Computed values

- strontium tin selenide SrSn$_{2}$Se$_{3}$ [#12], bismuth incorporated on the tin sublattice (Bi$_{Sn}$), 1 in 10: HSE06 hybrid DFT computed largest gap near E$_{F}$ 0.613 eV, computed E$_{LUMO}$ − E$_{HOMO}$ 0.000 eV
- Fe5Pt [R-3m], (11-20) surface, 3.9 Å film: r2SCAN meta-GGA (remark: not the ground state) average nearest-neighbor distance 2.404 Å, distance between the top and bottom atomic planes of the slab 2.131 Å, shortest nearest-neighbor distance 2.369 Å
- cobalt nickel boride CoNi$_{3}$B$_{4}$ [#8]: r2SCAN meta-GGA atomic volume 7.8 Å³/atom
- vanadium palladium nickel germanide VPd$_{2}$NiGe$_{2}$ [#11], (100) facet, 12.4 Å film: r2SCAN meta-GGA average nearest-neighbor distance 2.485 Å, distance between the top and bottom atomic planes of the slab 10.31 Å, shortest nearest-neighbor distance 2.371 Å
- Al$_{3}$Au$_{2}$RhZrHf$_{2}$ [#38], scandium incorporated on the zirconium sublattice (Sc$_{Zr}$), 1 in 4: GGA-PBEsol density of states within about 0.4 eV of the Fermi energy 0.569 states/eV per atom
- ordered Sn$_{0.25}$Ge$_{0.75}$Se$_{0.125}$Te$_{0.875}$ [#1], neutral germanium vacancy defect (Vac$_{Ge}$) (site 3 of 6), 32-atom cell: HSE06 hybrid DFT computed largest gap near E$_{F}$ 0.503 eV, computed E$_{LUMO}$ − E$_{HOMO}$ 0.000 eV
- neodymium copper silicide NdCuSi [#194]: r2SCAN meta-GGA atomic volume 20.2 Å³/atom; vs measured: volume 20.01 Å³/atom (diffraction)
- cobalt nickel indium antimonide CoNiInSb [#4], (100) facet, 14.6 Å film: DFT-LDA density of states within about 0.2 eV of the Fermi energy 0.703 states/eV per atom
- calcium copper oxide CaCu$_{2}$O$_{3}$ [#59], magnesium incorporated on the calcium sublattice (Mg$_{Ca}$), 1 in 8: r2SCAN meta-GGA unit-cell edge length a 4.061 Å, b 9.991 Å, c lattice constant 3.509 Å, avg. dopant–NN distance (6 neighbors) 2.169 Å, volumetric strain based on volume per atom -2.394 %
- hafnium tin sulfide HfSnS$_{4}$ [#74]: GGA-PBEsol directionally averaged hole effective mass (harmonic mean) 0.324 m0, isotropic shear modulus μ (Hill approximation) 25.87 GPa, Hill-averaged Young's modulus 64.04 GPa, highest zone-center phonon frequency of the computed cell 329.5 cm^-1, ΔE$_{mix}$ vs. Fd$\bar{3}$m SnS$_{2}$ and Fd$\bar{3}$m HfS$_{2}$ 61.19 meV per atom, Voigt-Reuss-Hill Poisson ratio ν$_{VRH}$ 0.238
- ordered Ti$_{2}$Ge$_{0.5}$Si$_{0.5}$ (101) surface [#124], 3.9 Å film: N12 density of states within about 0.2 eV of the Fermi energy 1.524 states/eV per atom
- SnPtS3Te [P3m1], Br substituting for S (site 2 of 3), 1 in 12: r²SCAN+rVV10 unit-cell edge length a 3.703 Å, c lattice constant 11.81 Å, avg. dopant–NN distance (3 neighbors) 2.657 Å, volumetric strain based on volume per atom 1.710 %
- Rh-Co compound Rh$_{4}$Co [#12]: OFR2 density of states within about 0.4 eV of the Fermi energy 1.311 states/eV per atom, DOS spin polarization near E$_{F}$ -7.77 %, maximum atom-resolved spin moment 1.767 Bohr magnetons
- PbAt2 [R-3m], sheet, 1 layer: DFT-LDA ionization potential 6.10 eV
- CrBO$_{4}$ [#82]: r2SCAN meta-GGA atomic volume 12.3 Å³/atom
- InGa3P2As2 [P3m1], neutral Ga vacancy (next to 3 As and 1 P), 32-atom cell: r2SCAN meta-GGA (remark: doubtful: the moment doesn't fit the electron count, so bands are partly filled on this k-mesh) computed largest gap near E$_{F}$ 0.493 eV, computed E$_{LUMO}$ − E$_{HOMO}$ 0.000 eV
- Ag7AuCuSn2 [Cm]: r2SCAN meta-GGA (remark: doubtful: the cell and its end members may not have kept one structure) ΔE$_{mix}$ vs. C2/m Au$_{8}$CuSn$_{2}$ and C2/m Ag$_{8}$CuSn$_{2}$ -8.535 meV per atom
- Au2Al [Cmc21], (010) surface, 4.4 Å film: BEEF-vdW density of states within about 0.2 eV of the Fermi energy 0.328 states/eV per atom
- FeIr6Pt [P4/mmm]: r2SCAN meta-GGA density of states within about 0.4 eV of the Fermi energy 1.024 states/eV per atom, DOS spin polarization near E$_{F}$ 14.98 %, maximum atom-resolved spin moment 3.222 Bohr magnetons
- scandium cobalt hydride ScCoH$_{3}$ [#63], (100) facet, 6.9 Å film: PET-OMat-S (machine-learned potential) surface energy γ 1.36 J/m2
- Ce$_{2}$S$_{3}$O [#224]: SevenNet-0 (machine-learned potential) heat of formation -1.92 eV/atom
- MnFeSi4 [P4/mmm], Pb substituting for Si (next to 4 Mn and 1 Si), 1 in 36: SevenNet-0 (machine-learned potential) substitutional energy 2.97 eV
- ordered In$_{0.5}$Ga$_{0.5}$Se$_{0.5}$Te$_{0.5}$ [#186], 2D form, 1 layer: r²SCAN+D3(BJ) cleavage energy E$_{cl}$ 0.26 J/m2
- Ta3Cu2AuZn6 [Cmmm]: GGA-PBEsol longitudinal wave speed c$_{L}$ in a polycrystal 4.460 km/s, transverse elastic wave velocity in the polycrystal 2.287 km/s, Debye temperature (elastic) 313.2 K
- barium iron indium oxide Ba$_{3}$Fe$_{2}$InO$_{9}$ [#164], neutral barium vacancy defect (Vac$_{Ba}$) (site 1 of 2), 30-atom cell: GGA-PBEsol density of states within about 0.4 eV of the Fermi energy 0.283 states/eV per atom, DOS spin polarization near E$_{F}$ -23.74 %, M$_{tot}$ per cell 13.51 Bohr magnetons, maximum atom-resolved spin moment 2.461 Bohr magnetons
- SnGe3 [Cmcm], (001) surface, 4.2 Å film, hydrogen-capped: MACE-MPA-0 (machine-learned potential) E$_{surf}$ with the bulk solid and H$_{2}$ molecules as reference states 0.299 J/m2
- strontium nickel phosphide SrNi$_{4}$P$_{2}$ [#65]: PET-OMat-S (machine-learned potential) isotropic shear modulus μ (Hill approximation) 37.06 GPa, Hill-averaged Young's modulus 97.19 GPa, Voigt-Reuss-Hill Poisson ratio ν$_{VRH}$ 0.311, longitudinal wave speed c$_{L}$ in a polycrystal 4.728 km/s, transverse elastic wave velocity in the polycrystal 2.474 km/s, Debye temperature (elastic) 333.7 K
- cesium sodium lead fluoride CsNaPbF$_{6}$ [#149], neutral fluorine self-interstitial (F$_{i}$), 27-atom cell: r²SCAN+rVV10 computed E$_{LUMO}$ − E$_{HOMO}$ 1.996 eV
- Sr-Cu-Al compound Sr$_{2}$Cu$_{3}$Al$_{6}$ [#189], (10$\bar{1}$0) facet, 6.7 Å film: r2SCAN meta-GGA surface energy γ 0.94 J/m2
- calcium tin bromide CaSn$_{2}$Br$_{6}$ [#12]: HSE06 hybrid DFT computed largest gap near E$_{F}$ 3.142 eV, computed E$_{LUMO}$ − E$_{HOMO}$ 3.142 eV
- Mn-Ni compound MnNi$_{5}$ [#65], (100) facet, 7.0 Å film: vdW-DF-cx magnetic moment per atom 1.08 Bohr magnetons per atom
- Zr-Ta-Nb compound ZrTa$_{8}$Nb$_{2}$ [#12]: HSE06 hybrid DFT (remark: doubtful: it includes the strain energy of another functional's geometry) heat of formation 0.05 eV/atom